Within PBE, the CsCl-type potassium chloride(110) surface (8.1 Å thick film) is found to have an electron affinity of 1.4 eV. Experiment gives KCl (Fm-3m) an electron affinity of 0.6 eV (published photoelectric threshold minus luminescence-excitation gap).

the Ca2Cl3Br(11-20) surface (P-6m2) (11.8 Å thick film) was studied in PBE+D3(BJ), where its electron affinity equals 2.0 eV.